Formula & Space group & Case & Functional & Remark & Result & lab value \\
\hline
TaSi4C5 & P3m1 & - & PET-OMat-S (machine-learned potential) & - & stiffness matrix element C44 83.24 GPa & - \\
C$_2$MoSi & P6$_3$mc, No. 186 & - & SCAN & doubtful: it includes the strain energy of another functional's geometry & heat of formation 0.29 eV/atom & - \\
CaLi$_4$N$_2$ & I4$_1$/amd, No. 141 & - & GGA-PBE & - & CBM effective mass 0.31 mₑ & - \\
magnesium telluride & F$\bar{4}$3m, No. 216 & - & GGA-PBE & - & Hill shear modulus 12.52 GPa; Young's modulus E in the Hill approximation 33.44 GPa; energy relative to wurtzite 0.99 meV atom⁻¹ & - \\
zinc-blende CdS & F-43m & - & GGA-PBE & doubtful & ε$_∞$ (isotropic average) 6.255; orientationally averaged refractive index in the long-wavelength limit 2.501 & electronic permittivity = 5.27 (zincblende), refractive index = 2.5 (hawleyite, at 589 nm) \\
rock-salt BaO & Fm-3m & - & r2SCAN meta-GGA & - & unit cell dimension a 5.544 Å; density 5.977 g/cc; average nearest-neighbor distance 2.772 Å & a = 5.53 Å (rock salt), density = 5.992 g/cm³ \\
ordered SnHf$_{0.5}$Ti$_{0.5}$O$_3$ & Pmm2, No. 25 & - & GGA-PBE & - & density 6.642 g/cc; average nearest-neighbor distance 2.012 Å; unit cell dimension a 3.980 Å; unit-cell parameter b 7.882 Å; unit-cell parameter c 4.462 Å; ⟨d⟩ from the Sn site to its 4 NNs 2.421 Å & - \\
CuGaO$_6$Ti$_2$ & P4/mmm, No. 123 & - & r2SCAN meta-GGA & - & total magnetic moment per atom 0.03 μB per atom & - \\
Al$_7$CuRu$_8$ & I4/mmm, No. 139 & +1% isotropic strain within the (001) plane & GGA-PBEsol & - & near-Fermi-level density of states (DOS, window half-width ≈ 0.4 eV) 0.842 states/eV per atom; energy difference ΔE with respect to the unstrained lattice 2.658 meV atom⁻¹; average in-plane stress (tensile positive) 3.202 GPa & - \\
MoN$_2$Ru & P4/mmm, No. 123 & - & SCAN & - & near-Fermi-level density of states (DOS, window half-width ≈ 0.2 eV) 0.897 states/eV per atom; avg. Fermi velocity v$_F$ 3.176 10⁵ m/s & - \\
O$_6$Si$_2$Zr & C222, No. 21 & -4.5% (100) biaxial strain, out-of-plane dimension fixed & GGA-PBEsol & doubtful & reciprocal of the direction-averaged inverse hole effective mass 1.701 mₑ & - \\
Au$_5$Pd & R32, No. 155 & - & GGA-PBEsol & - & computed band gap 0.00 eV & - \\
In2Ga2SSe3 & P3m1 & -1.5% biaxial strain in the (0001) plane & PBE+D3(BJ) & doubtful & unit-cell parameter c 16.41 Å & - \\
HMnO$_2$ & Pnma, No. 62 & input space group Pnma, No. 62 & GGA-PBEsol & not the ground state & density 4.243 g/cc; average nearest-neighbor distance 1.376 Å; unit cell dimension a 10.56 Å; unit-cell parameter b 2.882 Å; unit-cell parameter c 4.524 Å; shortest Mn–X distance (X any atom) 1.907 Å & density = 4.171 g/cm³ (groutite, X-ray density), a = 10.667, b = 2.871, c = 4.554 Å (groutite (diaspore type), 298 K, Pnma setting, diffraction, on the paper's own axes) \\
kochkarite (PbBi4Te7) & P-3m1 & - & GFN1-xTB (tight binding) & - & average volume per atom 30.3 Å3/atom & - \\
LiS & P63/mmc & - & GGA-PBEsol & - & CBM effective mass 0.52 mₑ & - \\